Ti5Cu (Cmmm) by DFT-PBEsol → K0 122 GPa
titanite-type CaAlTaO5 by DFT-r2SCAN → volume 12.6 Å3/atom [experimental value: CaAlTaO5 (P21/c): volume 12.47 Å³/atom (170 K, diffraction)]
Sr2CdO2ClBr (I4mm) by DFT-HSE06 (remark: doubtful: it includes the strain energy of another functional's geometry) → formation energy from the elements -2.14 eV atom⁻¹
Cu7Ge (Fm-3m) by DFT-HSE06 (remark: without LO-TO splitting) → ω_max(Γ) 231 cm^-1
TiSnTe4 (I-4) by DFT-r2SCAN (remark: without LO-TO splitting) → ω_max(Γ) 287 cm^-1
Ga6PAs4Sb (Pmm2) by DFT (LDA) (remark: doubtful: the gap is so narrow that the bands may be crossed or inverted) → calculated VBM–CBM gap 0.10 eV
KHg2InSe4 (I222), +1.5% shear strain between [100] and [010] by DFT-PBEsol → softest optical mode frequency at q = 0 (negative if unstable) 34.13 cm^-1, one-third of the trace of the high-frequency dielectric tensor 7.014, zero-frequency electronic refractive index (directional average) 2.648
CaMgC4 (Cmmm) by DFT-r2SCAN → one-third of the trace of the high-frequency dielectric tensor 3.639, zero-frequency electronic refractive index (directional average) 1.908
V5Al (Cmmm) by DFT-HSE06 (remark: without LO-TO splitting) → ω_max(Γ) 390 cm^-1
ScZrN2 (P4/mmm), -1.5% uniaxial strain along [110], other dimensions held by optPBE-vdW (remark: without LO-TO splitting) → ω_max(Γ) 527 cm^-1
K4BaSnSe2Te2 (Pm) by DFT-r2SCAN → low-frequency dielectric constant 9.2
La2Cu2GeSn (P-6m2) by vdW-DF (remark: doubtful: it includes the strain energy of another functional's geometry) → formation energy from the elements -0.56 eV atom⁻¹
C3BrN (P21/m), at 3 GPa by HSE06+D3 → softest optical mode frequency at q = 0 (negative if unstable) 63.32 cm^-1
SrLa2ZnO5 (I4/mcm) by DFT-r2SCAN → formation energy from the elements -3.04 eV atom⁻¹
Cu5In (C2/m), +1.5% biaxial strain in the (001) plane by DFT-r2SCAN → mean density of states in a window of roughly ±0.2 eV centred on EF 0.302 states/eV per atom, ΔE vs. the undeformed cell 4.173 meV atom⁻¹, average in-plane stress (tensile positive) 3.147 GPa
MgZnPt2O6 (R3) by MACE-MPA-0 (machine-learned potential) → polycrystalline shear wave velocity 2.725 km s⁻¹, Debye temperature from elastic constants 410.4 K
InAl4As2P3 (R3m) by DFT-r2SCAN (remark: without LO-TO splitting) → ω_max(Γ) 458 cm^-1
Cr2MoRh6Pt3 (C2/m) by BLYP → magnetic moment per atom 0.37 μB per atom
YScAs2O8 (I-4m2) by MACE-MPA-0 (machine-learned potential) → G_VRH 58.81 GPa, E_Hill 153.7 GPa, C11 215.8 GPa, C12 47.10 GPa, C13 97.59 GPa, C33 326.3 GPa
SrGdO4 (Cm) by MACE-MPA-0 (machine-learned potential) → softest optical mode frequency at q = 0 (negative if unstable) 93.51 cm^-1
NaCu3O2 (P-3m1) by DFT-HSE06 → density 4.112 g/cm³, average nearest-neighbor distance 2.058 Å, a 5.203 Å, average distance from the Na site to its 18 nearest neighbors 3.298 Å
SrSF6 (C2) by DFT-PBEsol → hole effective mass mh* harmonically averaged over directions 3.756 m₀
ZrPd3 (Pm-3m) by optPBE-vdW (remark: without LO-TO splitting) → ω_max(Γ) 189 cm^-1
In4BSb5 (R3m) by DFT-HSE06 → volume 31.7 Å3/atom